Calculated properties

Within AM05, cubic BaAlBr₆ (#225) is found to have a D(E) averaged from about 0.2 eV below to about 0.2 eV above E_F of 1.307 states/eV per atom, an elastic tensor component C11 of 51.09 GPa, an elastic tensor component C12 of 4.56 GPa and an elastic tensor component C44 of -1.82 GPa. Within PBEsol+D3, monoclinic C₂H₄N₂S₂ (#14) (remark: doubtful: it includes the strain energy of another functional's geometry) is found to have a heat of formation of -0.04 eV per atom. Within HSE06 hybrid DFT, I-Cu₂WS₄ is found to have a calculated direct band gap of 2.436 eV. GeSb2S4 (R3m) (+1.6% biaxial strain in the (0001) plane) was studied in rev-vdW-DF2, where its lattice constant a equals 3.924 angstrom, its unit-cell edge length c equals 37.06 angstrom, its theoretical density equals 4.478 g/cm^3, its ⟨d_NN⟩ equals 2.675 angstrom, its shortest S nearest-neighbour distance equals 2.546 angstrom and its largest S–ligand distance in the first coordination shell equals 2.929 angstrom. rhombohedral COS (#160) (at 3 GPa) was studied in r²SCAN-L, where its CBM effective mass equals 1.56 mₑ. Within TASK, Tb₃Ga₅O₁₂ garnet is found to have a maximum site-projected spin moment of 5.803 μ_B. Within HSE06 hybrid DFT, rhombohedral MgZnIn₄Se₈ (#160) is found to have a calculated band gap E_g of 0.77 eV. tetragonal La₄Cu₄O₄SSe₃ (#99) (-0.8% [110] uniaxial strain) was studied in DFT (PBEsol), where its cell volume per atom equals 17.1 Å^3/atom. monoclinic Ti₆C₃S₂ (#12) ((100) in-plane biaxial strain of +2%) was studied in MACE-MPA-0 (machine-learned potential), where its cell volume per atom equals 13.5 Å^3/atom. RuCo2PtRh2Al6 (Pmm2) was studied in DFT (PBEsol), where its D(E) averaged from about 0.4 eV below to about 0.4 eV above E_F equals 0.346 states/eV per atom. Within r2SCAN meta-GGA, Nb2MoAl (P4/mmm) is found to have a theoretical density of 7.613 g/cm^3 and a ⟨d_NN⟩ of 2.793 angstrom. CsCl-type MgO (at 8 GPa) was studied in HSE06 hybrid DFT, where its cell volume per atom equals 8.6 Å^3/atom. Measurements on MgO (Fm-3m) at ambient pressure find a volume of 9.34 Å³/atom (diffraction).